## YInO3 (space group P63cm), Fe substituting for In, 1 in 6
B1WC results
theoretical largest E<sub>g</sub> near the Fermi energy: 2.905 eV
theoretical gap between the highest occupied and lowest unoccupied levels: 2.905 eV
net spin magnetic moment per cell: 5 μB
maximum spin magnetic moment on a single atom: 4.095 μB
experiment: undoped YInO3 (P63cm): band gap = 3.8 eV (powder, diffuse reflectance edge)

## trigonal WMo<sub>2</sub>VSe<sub>8</sub> (space group P3m1)
rVV10 results
average DOS within approximately ±0.4 eV of the Fermi level: 0.171 states/eV per atom
spin polarization near E<sub>F</sub>: -24.86 %
maximum spin magnetic moment on a single atom: 0.925 μB

## Pt<sub>6</sub>Cu<sub>5</sub>Sb, slab model of the (001) surface, about 12 Å thick (on the ordered crystal's own axes), with Ag for the outermost Cu
HSE12 results
average DOS within approximately ±0.2 eV of the Fermi level: 0.269 states/eV per atom

## orthorhombic CdHgS<sub>2</sub> (space group Pna2<sub>1</sub>), (100)-oriented surface, 10.8 Å film
TASK results
valence band maximum below the vacuum level: 5.91 eV